Within BEEF-vdW, BaAgO$_{2}$ [P4/mmm, tetragonal] is found to have a formation energy from the elements of -1.53 eV/atom.
Gd5ScTeO12 [No. 1] was studied in r2SCAN meta-GGA, where its effective mass of electrons equals 0.86 m_e.
Ba$_{3}$AlO [Pm$\bar{3}$m, cubic] was studied in r2SCAN meta-GGA, where its formation energy from the elements equals -1.20 eV/atom.
Rb$_{4}$GaBr$_{5}$ [I4, tetragonal] was studied in PBEsol+SOC, where its calculated E$_{g}$^dir equals 3.602 eV.
Cu$_{3}$AlNi$_{2}$O$_{6}$ [C2/m, monoclinic] was studied in DFT (PBEsol) (remark: doubtful: it relaxed to a cell whose proportions differ from the given one's by over 8%), where its formation energy referenced to the R$\bar{3}$m phases of CuNiO$_{2}$ and CuAlO$_{2}$ equals 2.975 meV atom⁻¹, its ν$_{H}$ equals 0.369, its v$_{L}$ (polycrystal) equals 6.463 km/s, its shear sound speed (polycrystalline) equals 2.946 km/s and its Debye temperature from elastic constants equals 458.5 K.
SrAuZn$_{2}$Ga [Imm2, orthorhombic] (using the SrCuZn$_{2}$Ga cell parameters) was studied in OFR2, where its near-Fermi-level density of states (DOS, window half-width ≈ 0.2 eV) equals 0.449 states/eV per atom.
LiScRhAs [F$\bar{4}$3m, cubic] was studied in HSE06 hybrid DFT, where its formation energy from the elements equals -1.04 eV/atom.
Within HSE06 hybrid DFT, VTaGe4 [C2/m] (remark: without LO-TO splitting) is found to have a highest phonon wavenumber at q = 0 (without LO–TO splitting) of 263 1/cm.
Within DFT (PBEsol), SrMg$_{2}$Zn$_{2}$Ga$_{2}$ [R$\bar{3}$m, rhombohedral] is found to have a volume per atom of 20.8 Å³/atom.
Ca2MgCd3Sb4 [Cm] was studied in DFT (PBEsol), where its volume per atom equals 27.9 Å³/atom.
Sc$_{3}$PTe$_{2}$ [I4/mmm, tetragonal] (using the In$_{3}$PTe$_{2}$ cell parameters) was studied in DFT (PBEsol), where its calculated bandgap energy equals 0.00 eV.
La$_{2}$Ni$_{3}$PdAs$_{4}$ [C222, orthorhombic] was studied in r2SCAN meta-GGA, where its near-Fermi-level density of states (DOS, window half-width ≈ 0.4 eV) equals 0.470 states/eV per atom and its maximum phonon frequency at Γ (simulation cell) equals 234.9 1/cm.
Within r²SCAN+D4, SiC$_{2}$N$_{4}$ [Pn$\bar{3}$m, cubic] (at p = 2 GPa) is found to have a volume per atom of 20.5 Å³/atom.
Within DFT (PBEsol), Fr$_{2}$Na$_{3}$Br$_{2}$Cl$_{3}$ [Cm, monoclinic] is found to have a ⟨ε$_{∞}$⟩ of 2.749 and a n$_{∞}$ (orientational average) of 1.658.
Within r²SCAN+rVV10, BiSbO$_{4}$ [I4$_{1}$/a, tetragonal] is found to have an effective mass of electrons of 0.73 m_e.
Within r2SCAN meta-GGA, ZrSe$_{2}$ [I$\bar{4}$2d, tetragonal] is found to have a ρ of 4.047 g/cc, an average distance from each atom to its closest neighbor of 2.539 Å, a lattice constant a of 6.051 Å, a cell parameter along the c axis of 11.17 Å and an average distance from the Zr site to its 4 nearest neighbors of 2.539 Å. Measurements on ZrSe2 (P-3m1) find a density of 5.47 g/cm³.
Within SevenNet-0 (machine-learned potential), Hf$_{4}$AlP [I422, tetragonal] is found to have a formation energy from the elements of -0.66 eV/atom.
Within r2SCAN meta-GGA, Si3GeC6 [Cm] (+1.5% biaxial strain in the (100) plane, other dimensions held) is found to have an E$_{strain}$ of 7.392 meV atom⁻¹ and a mean in-plane stress (negative in compression) of 7.509 GPa.
Within HSE06 hybrid DFT, Nb$_{2}$PtPd [I4/mmm, tetragonal] is found to have a formation energy from the elements of -0.57 eV/atom.
TiIr [Cmmm, orthorhombic] ((001) in-plane biaxial strain of -1.5%) was studied in DFT (PBEsol), where its near-Fermi-level density of states (DOS, window half-width ≈ 0.2 eV) equals 0.768 states/eV per atom, its avg. Fermi velocity v$_{F}$ equals 3.812 10⁵ m/s, its E$_{strain}$ equals 9.453 meV atom⁻¹ and its mean in-plane stress (negative in compression) equals -7.066 GPa.
Within DFT (PBEsol), Sr$_{2}$AuAs [R3m, rhombohedral] is found to have a lowest Γ-point phonon frequency excluding acoustic modes (imaginary reported as negative) of 56.38 1/cm.
Sn$_{2}$HfSiO$_{6}$ [R3, rhombohedral] was studied in SCAN+rVV10, where its calculated E$_{g}$^dir equals 3.513 eV.
cubic ZnTe was studied in PET-MAD-S 1.6 (machine-learned potential), where its directionally averaged lattice thermal conductivity κ$_{L}$ at 300 K equals 28.34 W m-1 K-1 and its orientation-averaged phonon thermal conductivity at 300 K for isotopically pure material equals 29.76 W m-1 K-1. Measurements on it find a thermal conductivity of 13.21 W/(m K) (295 K, photopyroelectric diffusivity and effusivity).
cubic double perovskite Sr$_{2}$AlNbO$_{6}$ ((110) in-plane biaxial strain of +0.5%) was studied in DFT-LDA, where its volume per atom equals 11.5 Å³/atom.